Calculated properties

formula & symmetry & case & functional & remark & result & experiment \\
\hline
Al & - & (10-10) film, about 7 Å thick, with Ru for the outermost Al & DFT (PBE) & - & nearest-neighbor distance averaged over all atoms 2.571 Å; z_max − z_min of the atomic positions 5.090 Å; distance from a substituted site to the nearest host atom in the film 2.484 Å & - \\
ordered Sn0.75Ge0.25Te & R3m, no. 160 & - & vdW-DF & doubtful: it includes the strain energy of another functional's geometry & ΔH_mix relative to GeTe (R3m) and SnTe (R3m) 0.723 meV atom⁻¹ & - \\
defect chalcopyrite cadmium gallium telluride & I-4, no. 82 & - & DFT (PBEsol) & - & cell volume per atom 31.3 Å³/atom & volume = 31.32 Å³/atom (diffraction) \\
Pt8 Ti1 (001) & I4/mmm, no. 139 & 7.9 Å film & rev-vdW-DF2 & - & mean density of states in a window of roughly ±0.2 eV centred on EF 1.025 states/eV per atom & - \\
HfS2 (hafnium disulfide) & P63/mmc, no. 194 & isolated sheet, 1 layer & DFT (PBEsol) & - & valence band maximum below the vacuum level 7.04 eV & - \\
TiNiSi4 & R-3m & (11-20) surface, 3.6 Å film & DFT (PBEsol) & - & nearest-neighbor distance averaged over all atoms 2.299 Å; distance between the top and bottom atomic planes of the slab 2.111 Å; smallest interatomic separation 2.235 Å & - \\
C3 Sn5 & P-43m, no. 215 & Bi incorporated on the Sn sublattice (Bi_Sn) (4-fold site), 1 in 20 & optB86b-vdW & - & mean density of states in a window of roughly ±0.4 eV centred on EF 0.267 states/eV per atom & - \\
orthorhombic lead fluoride (001) & - & 3.8 Å film & HSE06@PBE & - & E_vac − E_CBM 1.89 eV & - \\
Al2 Ga1 Sb3 & Imm2, no. 44 & - & HSE06@PBE & - & calculated Eg 1.33 eV & - \\
SiGe & P1 & - & r2SCAN meta-GGA & - & lattice parameter a 3.920 Å; unit-cell edge length b 5.545 Å; c 10.37 Å & - \\
NbWS2Se2 & P-6m2 & - & TPSS & - & mean density of states in a window of roughly ±0.4 eV centred on EF 0.397 states/eV per atom & - \\
GaSb & - & (110) film, about 9 Å thick & DFT (PBEsol) & - & calculated minimum direct band gap 0.961 eV & - \\